Calculated properties

r²SCAN run on rhombohedral LuBiO2 (space group No. 166), N interstitial finished: binding energy of one added N atom = -1.20 eV, volume that one added N atom takes up = 2.7 Å³, change of the cell's net moment with one N atom added = 0.00 μB
r²SCAN run on tetragonal TaCu3 (space group No. 123) finished: volume = 13.1 Å³ per atom
r²SCAN run on tetragonal Lu2Cu3Ga5 (space group No. 115) finished: volume = 16.7 Å³ per atom
r²SCAN run on orthorhombic La2PtCu3 (space group No. 69), neutral vacancy on the Cu sublattice finished: change of the net moment by a vacancy = 0.00 μB
HSE run on orthorhombic Li2MoO4 (space group No. 70), spin polarization neglected finished: calculated band gap = 6.19 eV
r²SCAN run on tetragonal TaPd5Be4 (space group No. 123) finished: bulk modulus = 196 GPa
r2SCAN+rVV10 run on MgAuIn (space group F-43m), (210) surface finished: surface energy = 1.08 J/m²
r²SCAN run on BiAsO4 (space group I41/a), no spin finished: volume = 12.7 Å³ per atom [lab value: BiAsO4 (I41/a): volume = 12.58 Å³/atom (diffraction)]
the study of doping limits (r2SCAN, against HSE06's band edges) run on wurtzite-stannite Cu2CdSiS4 finished: n-type doping limit below the conduction-band bottom = 0.96 eV, p-type doping limit above the valence-band top = 0.12 eV
r²SCAN run on orthorhombic MgTi3O (space group No. 63) (remark: the magnetic order is undecided) finished: largest atomic moment = 0.23 μB, magnetisation = 0.00 T, size of the spin polarisation at Fermi level = 0.00 %, lead of parallel spins over the best other order = -3 meV per magnetic atom
r²SCAN run on orthorhombic HfCrB4 (space group No. 55) (remark: the magnetic order is undecided) finished: largest atomic moment = 1.16 μB, magnetisation = 0.27 T, size of the spin polarisation at Fermi level = 24 %, lead of parallel spins over the best other order = 1 meV per magnetic atom
HSE run on orthorhombic CsNd2CuS4 (space group No. 63) (remark: 4f moments left out) finished: net magnetic moment = 0.00 μB per atom
NEVPT2 run on monoclinic Ba2ZnO3 (space group No. 15) finished: energy of Co²⁺'s ⁴T1(F) band = 0.948 eV, energy of Co²⁺'s ⁴T1(P) band = 2.51 eV
r²SCAN run on FeGa (space group R-3m), (11-20) surface finished: work function = 4.61 eV
r²SCAN run on CaCu2Ga2 (space group P4/nmm) finished: elongation of the equilibrium shape = 1, flatness of the equilibrium shape = 1.03, share of the equilibrium shape on its main form of face = 44 %, mean surface energy of the equilibrium shape = 1.05 J/m², formation energy of a 5 nm particle = -0.194 eV per atom, sphericity of the equilibrium shape = 0.95
r2SCAN+rVV10 run on orthorhombic Y3InSe6 (space group No. 36) finished: formation energy = -1.80 eV per atom
r²SCAN run on monoclinic BiAuO2 (space group No. 11) (remark: without LO-TO splitting) finished: highest zone-center phonon frequency = 611 cm⁻¹
HSE run on tetragonal Ba2SbH (space group No. 129) finished: calculated band gap = 1.19 eV
r²SCAN run on MAX-phase V2GaC finished: density = 6.48 g/cm³, energy above competing phases = -41 meV/atom, cohesive energy = 5.54 eV/atom, states at Fermi level = 0.58 per eV per atom [lab value: density = 6.39 g/cm³ (theoretical density from lattice parameters)]
r2SCANh run on rhombohedral Sr6YGa(BO3)6 (space group No. 148) finished: volume = 12.2 Å³ per atom
HSE run on KSnO(AsO4) (space group Pna21) finished: net magnetic moment = 0.00 μB per atom
r²SCAN run on orthorhombic Th5Cu6 (space group No. 65) finished: density = 10.70 g/cm³, energy above competing phases = 16 meV/atom, cohesive energy = 4.96 eV/atom, states at Fermi level = 0.86 per eV per atom
r2SCAN+rVV10 run on Ni3GeTe2 (space group P63/mmc) finished: elongation of the equilibrium shape = 1, flatness of the equilibrium shape = 3.66, share of the equilibrium shape on its main form of face = 61 %, mean surface energy of the equilibrium shape = 0.51 J/m², formation energy of a 5 nm particle = -0.162 eV per atom, sphericity of the equilibrium shape = 0.72
r2SCANh run on Ca16Ge15SiO48 (space group P-1) finished: density = 5.15 g/cm³, energy above competing phases = 75 meV/atom
HSE run on triclinic TlBi4Cu3W8O32 (space group No. 2) finished: calculated band gap = 2.40 eV
r²SCAN run on (100) sulvanite Cu3NbTe4 surface (remark: may be polar) finished: surface energy = 0.53 J/m²
r²SCAN run on (11-21) hexagonal TmRuP surface (space group No. 189) (remark: on the TmP side of (11−21), next to Ru and Tm) finished: barrier to splitting adsorbed N2 in r2SCAN = 1.43 eV, barrier to splitting gaseous N2 in r2SCAN = 0.40 eV, energy of N2's fragments side by side in r2SCAN = 0.03 eV, transition-state energy for splitting N2 in r2SCAN = 0.40 eV
r²SCAN run on cubic Co2RuSn (space group No. 225) finished: largest atomic moment = 1.76 μB, magnetisation = 1.06 T, size of the spin polarisation at Fermi level = 37 %, lead of parallel spins over the best other order = 107 meV per magnetic atom
r²SCAN run on rhombohedral Ni2GaGe3 (space group No. 160) finished: volume = 15.0 Å³ per atom
r2SCAN+rVV10 run on orthorhombic SiSe (space group No. 51) finished: formation energy = -0.31 eV per atom
r²SCAN run on tetragonal CoIr3 (space group No. 139), dilute Ti impurity finished: heat of solution of Ti = -2.63 eV, heat of solution of Ti at saturation = 0.65 eV, change of volume by one atom of Ti = 3.4 Å³
r²SCAN run on half-Heusler FeTiTe finished: shear modulus = 83 GPa, Young's modulus = 212 GPa